DFT results

compound; space group; case; theory; remark; result; experiment
BiNbO4; Cmc2_1; -; PBEsol; -; volume 14 Å³/atom; BiNbO4 (P-1): volume 13.55 Å³/atom (diffraction)
LiTi2C; R-3m; -; PBEsol; -; volume 15 Å³/atom; -
CaZn2O3; Immm; -; r2SCAN; -; volume 11 Å³/atom; -
GeSnSSe; Pmm2; -; LDA; -; volume 22 Å³/atom; -
H6InGaN2F6; Cm; (001) in-plane biaxial strain of +2%, no out-of-plane cell relaxation; LDA; doubtful; hole mass (harmonic mean over directions) 4.472 m_e; -
ThCr2Si2-type NpCo2Si2; -; -; HSE12; not the ground state; "density of states within about 0.2 eV of the Fermi level 0.257 states/eV per atom; spin polarisation near the Fermi level 44.65 %; largest spin moment on one atom 3.179 μB"; -
WCoPt6; Fmmm; -; PET-OMat-S (machine-learned potential); -; lowest optical phonon at the zone centre (negative if imaginary) 61.14 cm⁻¹; -
PbHg3STe3; Pmm2; -; PBEsol; -; formation energy -0.1 eV/atom; -
WSbBi; I4/mmm; -; SCAN; -; theoretical band gap 0.0 eV; -
C4H4S2; P2_1; -; HISS; -; theoretical band gap 3.3 eV; -
V2MnS4Se2; P3m1; -; r²SCAN+rVV10; doubtful; formation energy -0.9 eV/atom; -
V2CSb; P6_3/mmc; under biaxial strain of +1.5% in the (0001) plane; r²SCAN+D3(BJ)-ATM; -; "density of states within about 0.2 eV of the Fermi level 0.923 states/eV per atom; energy relative to the unstrained cell 5.725 meV/atom; mean in-plane stress, positive in tension 4.710 GPa"; -
Sr2CuO2I; R-3m; (0001) in-plane biaxial strain of -2.4%, no out-of-plane cell relaxation; sX-LDA; -; theoretical band gap 3.7 eV; -
Mg2Ni3As; R-3m; -; LDA; -; density of states within about 0.2 eV of the Fermi level 0.522 states/eV per atom; -
Ag2ZnSiSe2Te2; C2; +1% axial strain in the [100] direction; HSE06; -; theoretical band gap 1.2 eV; -
MgSn2Cl6; C2/m; -; TASK; -; mean electron effective mass 0.76 m_e; -
CdMgZn3O5; P1; -1.2% axial strain in the [010] direction; HSE06; -; "lattice constant a 4.711 Å; lattice constant b 5.647 Å; lattice constant c 5.744 Å; density 5.395 g/cm³; mean distance to the nearest neighbour 1.995 Å; shortest distance from O to its first shell of neighbours 1.960 Å"; -
RuPt2AgAl4; Pmmm; -; MACE-MPA-0 (machine-learned potential); -; bulk modulus 171 GPa; -
Fe5Ga; Cmmm; -; MACE-MPA-0 (machine-learned potential); -; volume 12 Å³/atom; -
CuCdAlS3; Cm; -; GW (G₀W₀@HSE06); -; theoretical smallest direct gap 1.919 eV; -
stibnite-type Bi2S3; -; -1% axial strain in the [001] direction; HSE06+D3(BJ); -; theoretical smallest direct gap 2.016 eV; Bi2S3 (Pnma): smallest direct gap 1.7 eV (electrodeposited film)
ScB3N4; Amm2; Ima2 atomic arrangement; HSE06; -; "density 3.423 g/cm³; mean distance to the nearest neighbour 1.582 Å; lattice constant a 2.640 Å; lattice constant b 7.068 Å; lattice constant c 6.936 Å"; -
Nb2PtPd3; Pmm2; -0.75% biaxial strain in the (100) plane; PET-OMAD-S (machine-learned potential); -; volume 15 Å³/atom; -
PtS; P4_2/m; under biaxial strain of +1% in the (100) plane; HSE06; -; theoretical band gap 1.2 eV; PtS (tetragonal, B17, P42/mmc): band gap 0.64 eV (polycrystal, thermal gap, p-type)
SO3; P-42_1c; -; HSE06+D3(BJ); -; theoretical band gap 7.6 eV; -
Ge2H6O2Te; Cmcm; -; HSE06+D3; -; mean electron effective mass 0.51 m_e; -
HfTi5Si4; P4/m; -; mBEEF; -; volume 15 Å³/atom; -
KSbCl4; C2/m; -; rev-vdW-DF2; -; lowest optical phonon at the zone centre (negative if imaginary) -85.09 cm⁻¹; -
TaNbAu6Zn4; P4/mmm; at 15 GPa; PBEsol; -; density of states within about 0.4 eV of the Fermi level 0.395 states/eV per atom; -
Cr2TaWN4; P3; -; PBEsol+DMFT; -; theoretical band gap 0.0 eV; -
stannite Cu2CdSnS4; I-42m; -1% axial strain in the [100] direction; HSE06; -; theoretical band gap 1.3 eV; unstrained Cu2CdSnS4 (tetragonal, I-42m): band gap 1.4 eV
Pd6In2SnSb; P-6m2; -; r2SCAN; -; density of states within about 0.2 eV of the Fermi level 0.440 states/eV per atom; -